First-principles data

Task: estimate the r2SCAN result for CaMoO₃F₂ in Cc, monoclinic.
Answer: V/N 14.5 Å³/atom

Q: What does r2SCAN+rVV10 give for KBa₃SrBi₃ in P6₃22, hexagonal?
A: The V/N is 42.8 Å³/atom.

Task: estimate the r2SCAN+rVV10 result for BeThN₂ in Cmc2₁, orthorhombic.
Answer: V/N 14.0 Å³/atom

Q: What does r2SCAN give for In3VSe4 in I-43m?
A: The V/N is 28.2 Å³/atom.

Q: What does r2SCAN give for Sc2Ti2ON3 in R-3m?
A: The V/N is 10.3 Å³/atom.

Task: estimate the r2SCAN result for MgIrH in P4/mmm.
Answer: V/N 10.9 Å³/atom

Q: What does r2SCAN give for LiYRuRh₃ in P6₃mc, hexagonal?
A: The V/N is 16.4 Å³/atom.

Q: What does r2SCAN give for Y₅RuGa in P1̄, triclinic?
A: The V/N is 27.4 Å³/atom.

Task: estimate the r2SCAN+D4 result for PtHf₂N₂I₄ in C2/m, monoclinic.
Answer: V/N 27.3 Å³/atom

Task: estimate the PBEsol result for BaRhH₃ in Pm3̄m, cubic.
Answer: V/N 11.5 Å³/atom

Q: What does HSE06 give for scandium tellurate (Sc₂TeO₆) in P3̄1m, trigonal?
A: The V/N is 11.2 Å³/atom.

Task: estimate the r2SCAN result for SrNiSb in P6̄m2, hexagonal.
Answer: V/N 25.3 Å³/atom

Q: What does r2SCAN give for NaSrBrCl₂ in P6₃mc, hexagonal?
A: The V/N is 30.7 Å³/atom.

Task: estimate the r2SCAN result for Nb5GaSb2 in I4/mcm.
Answer: V/N 18.3 Å³/atom

Experimentally, TeO2 (P41212) has a volume of 14.66 Å³/atom (diffraction).
Q: What does r2SCAN+D4 give for alpha-tellurium(IV) oxide?
A: The V/N is 14.7 Å³/atom.

Q: What does r2SCAN+rVV10 give for LiBiSb₂ in P4/nmm, tetragonal?
A: The V/N is 26.4 Å³/atom.

Q: What does r2SCAN+rVV10 give for NaGaTeS in Ima2, orthorhombic?
A: The V/N is 24.8 Å³/atom.

Q: What does r2SCAN+rVV10 give for Ge₂P₂S₆ in R3̄, rhombohedral?
A: The V/N is 23.2 Å³/atom.

Experimentally, CuS2 (Pa-3) has a volume of 16.17 Å³/atom (diffraction).
Q: What does r2SCAN give for pyrite copper disulphide?
A: The V/N is 16.1 Å³/atom.

Task: estimate the HSE06+D3 result for LiSbTe₂ in R3̄m, rhombohedral.
Answer: V/N 25.9 Å³/atom

Q: What does rev-vdW-DF2 give for TaICl₆ in C2, monoclinic?
A: The V/N is 30.5 Å³/atom.

Q: What does r2SCAN+rVV10 give for Po₂O₃(CO₃) in Cmc2₁, orthorhombic?
A: The V/N is 13.9 Å³/atom.

Task: estimate the r2SCAN+rVV10 result for α-trimagnesium dibismuthide.
Answer: V/N 27.6 Å³/atom

Task: estimate the r2SCAN result for ordered Cs₀.₅Na₀.₅Se in R3̄m, rhombohedral.
Answer: V/N 36.2 Å³/atom